Simulation summary

## Sr5In3 (space group I4/mcm)
r²SCAN results
largest local moment: 0.15 μB
saturation magnetization: 0.01 T
magnitude of the spin polarization at the Fermi level: 23 %
ferromagnetic stabilization energy relative to the lowest competing magnetic order: 14 meV per magnetic atom

## MnIn<sub>36</sub>Te<sub>18</sub>Se<sub>17</sub> (space group P3m1)
r²SCAN+rVV10 results
largest local moment: 4.08 μB
saturation magnetization: 0.00 T
ferromagnetic stabilization energy relative to the lowest competing magnetic order: -11 meV per magnetic atom

## Sc<sub>7</sub>Ag<sub>2</sub>Te<sub>2</sub> (space group Imm2)
r²SCAN+rVV10 results
largest local moment: 0.27 μB
saturation magnetization: 0.11 T
magnitude of the spin polarization at the Fermi level: 15 %
ferromagnetic stabilization energy relative to the lowest competing magnetic order: 9 meV per magnetic atom

## BaCrF<sub>4</sub> (space group I4/mcm)
PBEsol results
largest local moment: 2.92 μB
saturation magnetization: 0.00 T
ferromagnetic stabilization energy relative to the lowest competing magnetic order: -6 meV per magnetic atom

## Ca7CoPt24O48 (space group Cmmm)
r²SCAN results
remark: the magnetic order is undecided
largest local moment: 2.60 μB
saturation magnetization: 0.04 T
ferromagnetic stabilization energy relative to the lowest competing magnetic order: 0.0 meV per magnetic atom

## Cu<sub>3</sub>Mn(BrO<sub>3</sub>)<sub>6</sub> (space group P-1)
r²SCAN results
remark: the magnetic order is undecided
largest local moment: 4.07 μB
saturation magnetization: 0.12 T
ferromagnetic stabilization energy relative to the lowest competing magnetic order: -5 meV per magnetic atom

## Sr2CuCrO3S (space group P4/nmm)
r²SCAN+rVV10 results
largest local moment: 2.23 μB
saturation magnetization: 0.00 T
ferromagnetic stabilization energy relative to the lowest competing magnetic order: -15 meV per magnetic atom

## monoclinic iron phosphate (space group P2<sub>1</sub>/c)
HSE06 results
largest local moment: 3.93 μB
saturation magnetization: 0.00 T
ferromagnetic stabilization energy relative to the lowest competing magnetic order: -25 meV per magnetic atom
experiment: FePO4 (Pnma): ordered moment 4.15 μB (for Fe, at 2 K, by neutron diffraction, on a powder)

## Mn<sub>3</sub>WO<sub>6</sub> (space group R-3)
HSE06 results
largest local moment: 4.15 μB
saturation magnetization: 0.00 T
ferromagnetic stabilization energy relative to the lowest competing magnetic order: -21 meV per magnetic atom
experiment: Mn3WO6 (Ni3TeO6-type, R3): ordered moment 4.4 μB (for Mn, 5 K, neutron powder diffraction)

## Hf<sub>5</sub>Hg<sub>3</sub> (space group I4/mcm)
r²SCAN results
remark: the magnetic order is undecided
largest local moment: 0.28 μB
saturation magnetization: 0.14 T
magnitude of the spin polarization at the Fermi level: 18 %
ferromagnetic stabilization energy relative to the lowest competing magnetic order: 0.0 meV per magnetic atom

## A15 Ti<sub>3</sub>Ir (space group Pm-3n)
r²SCAN results
largest local moment: 0.34 μB
saturation magnetization: 0.07 T
magnitude of the spin polarization at the Fermi level: 1 %
ferromagnetic stabilization energy relative to the lowest competing magnetic order: -4 meV per magnetic atom

## Sc2Sb (space group P4/nmm)
r²SCAN results
remark: the magnetic order is undecided
largest local moment: 0.32 μB
saturation magnetization: 0.07 T
magnitude of the spin polarization at the Fermi level: 11 %
ferromagnetic stabilization energy relative to the lowest competing magnetic order: 2 meV per magnetic atom

## TiVI6 (space group P-31m)
r²SCAN results
largest local moment: 2.37 μB
saturation magnetization: 0.00 T
ferromagnetic stabilization energy relative to the lowest competing magnetic order: -38 meV per magnetic atom

## Zr3Ti2Ga3 (space group P63/mcm)
r²SCAN results
remark: the magnetic order is undecided
largest local moment: 0.60 μB
saturation magnetization: 0.14 T
magnitude of the spin polarization at the Fermi level: 47 %
ferromagnetic stabilization energy relative to the lowest competing magnetic order: 1 meV per magnetic atom

## Bi<sub>24</sub>PtSb<sub>7</sub>Se<sub>48</sub> (space group Cm)
r²SCAN+rVV10 results
remark: the magnetic order is undecided
largest local moment: 0.33 μB
saturation magnetization: 0.00 T
ferromagnetic stabilization energy relative to the lowest competing magnetic order: 0.0 meV per magnetic atom

## Sr<sub>24</sub>Ca<sub>7</sub>RhO<sub>32</sub> (space group Pm)
r²SCAN results
largest local moment: 1.85 μB
saturation magnetization: 0.00 T
ferromagnetic stabilization energy relative to the lowest competing magnetic order: -3 meV per magnetic atom

## Fe2GeO4 (space group Fd-3m)
r²SCAN+U results
largest local moment: 3.48 μB
saturation magnetization: 0.00 T
ferromagnetic stabilization energy relative to the lowest competing magnetic order: -3 meV per magnetic atom
experiment: ordered moment 4.05 μB (for Fe, 1.8 K, neutron powder diffraction)

## GdNi<sub>7</sub>O<sub>12</sub> (space group Im-3)
r²SCAN+U results
remark: the magnetic order is undecided
largest local moment: 6.94 μB
saturation magnetization: 0.87 T
magnitude of the spin polarization at the Fermi level: 100 %
ferromagnetic stabilization energy relative to the lowest competing magnetic order: 1 meV per magnetic atom

## Ag16Be7PdGe8S32 (space group C2)
r²SCAN results
largest local moment: 0.77 μB
saturation magnetization: 0.00 T
ferromagnetic stabilization energy relative to the lowest competing magnetic order: -1 meV per magnetic atom

## Zr<sub>3</sub>MnFe<sub>8</sub> (space group R3m)
r²SCAN results
largest local moment: 3.71 μB
saturation magnetization: 1.28 T
magnitude of the spin polarization at the Fermi level: 11 %
ferromagnetic stabilization energy relative to the lowest competing magnetic order: 78 meV per magnetic atom

## CeFe₂Al₁₀ (space group Cmcm)
r²SCAN results
largest local moment: 1.23 μB
saturation magnetization: 0.00 T
magnitude of the spin polarization at the Fermi level: 0.00 %

## Ba<sub>5</sub>Cr<sub>5</sub>O<sub>14</sub> (space group P-3m1)
r²SCAN results
largest local moment: 2.26 μB
saturation magnetization: 0.00 T
ferromagnetic stabilization energy relative to the lowest competing magnetic order: -83 meV per magnetic atom
experiment: ordered moment 0.9 μB (5-layer polytype, for Cr, 5 K, neutron powder diffraction)

## V<sub>2</sub>O(PO<sub>4</sub>) (space group I4<sub>1</sub>/amd)
r²SCAN results
largest local moment: 1.91 μB
saturation magnetization: 0.65 T
magnitude of the spin polarization at the Fermi level: 100 %
ferromagnetic stabilization energy relative to the lowest competing magnetic order: 8 meV per magnetic atom
experiment: V2O(PO4) (C2/c): ordered moment 1.2 μB (single crystal, for V, 4 K, single-crystal neutron diffraction); VP0.5O2.5 (alloy, C2/c): saturation moment per atom 0.0775 μB (2 K, magnetisation)

## Hf3V2Ge3 (space group P63/mcm)
r²SCAN results
largest local moment: 1.36 μB
saturation magnetization: 0.00 T
magnitude of the spin polarization at the Fermi level: 0.00 %
ferromagnetic stabilization energy relative to the lowest competing magnetic order: -87 meV per magnetic atom